Computed values

We ran r²SCAN on tetragonal Sr₅V₂InO₁₀ (I4/mmm) and found that its magnetic moment is 0.16 μB per atom.
We ran GGA-PBEsol on monoclinic Pt₃LiPd (P2₁/m) and found that its density of states within about 0.4 eV of the Fermi level is 0.853 states/eV per atom and its energy relative to the P2/m order is 22.20 meV/atom.
When a 2D form of FeCrO₄ (uniaxial strain of +3% in the sheet plane, transverse to the shortest primitive vector) is calculated with GGA-PBEsol, the lattice constant a is 2.778 Å, the lattice constant b is 5.073 Å, the mean distance to the nearest neighbour is 1.877 Å, the height between the outermost atoms is 1.886 Å, the shortest distance from Fe to its first shell of neighbours is 1.870 Å and the longest distance from Fe to its first shell of neighbours is 1.923 Å.
We ran PET-MAD-S 1.6 (machine-learned potential) on tetragonal CuI₂ (P4/mmm) (remark: doubtful: it includes the strain energy of another functional's geometry) and found that its formation energy is -0.02 eV per atom.
When cubic MnSe₂ (Pa-3) (ISPIN = 1) is calculated with DFT-LDA (remark: doubtful), the density of states within about 0.4 eV of the Fermi level is 1.320 states/eV per atom.
When a sheet of ZrPtS4 is calculated with DFT-LDA, the ionization energy is 6.06 eV.
We ran PET-OMat-S (machine-learned potential) on Fe6AlSbN2 (Fm-3m) (remark: without LO-TO splitting) and found that its highest zone-center phonon is 660 cm⁻¹.
When tetragonal YAlGe (I4₁md) is calculated with SevenNet-l3i5 (machine-learned potential), the volume is 21.1 Å³ per atom. Experiment gives YAlGe (Cmcm) a volume of 20.31 Å³/atom (diffraction).
When BN (F-43m) is calculated with PBE0, the calculated smallest direct gap is 11.30 eV. Measurements on BN (hexagonal (layered), P63/mmc) find a smallest direct gap of 6.42 eV (film, 300 K, photocurrent excitation spectroscopy).
We ran GGA-PBE on LiHgP (F-43m) (remark: doubtful) and found that its shear modulus (Hill average) is 30.47 GPa, its Young's modulus (Hill average) is 76.56 GPa, its elastic constant C11 is 85.08 GPa, its elastic constant C12 is 35.97 GPa, its elastic constant C44 is 35.20 GPa and its Poisson's ratio (Hill average) is 0.256.
We ran Stillinger-Weber (force field) on monoclinic Cd₅Hg₅S₂Se₈ (Cm) and found that its shear modulus (Hill average) is 25.84 GPa and its Young's modulus (Hill average) is 66.98 GPa.
When W2Mn3Si (P63/mmc) is calculated with MACE-MPA-0 (machine-learned potential), the volume is 12.4 Å³ per atom.
When MnRhNiSn (F-43m) (at 10 GPa) is calculated with GGA-PBEsol, the volume is 13.5 Å³ per atom.
When HfZrAl3C4 (P-6m2) is calculated with r²SCAN (remark: doubtful), the density of states within about 0.4 eV of the Fermi level is 0.098 states/eV per atom.
We ran PET-MAD-S 1.6 (machine-learned potential) on sapphire (Al₂O₃) (under 15 GPa) and found that its lowest optical phonon at the zone centre (negative if imaginary) is 335.7 cm⁻¹.
When SiGe (Pmma) (+2.4% biaxial strain in the (100) plane) is calculated with DFT-LDA (remark: without LO-TO splitting), the highest zone-center phonon is 467 cm⁻¹. In experiments on Si0.5Ge0.5 (diamond-type random alloy, Fd-3m), the highest zone-centre phonon is 490 cm⁻¹ (film, 300 K, Raman scattering).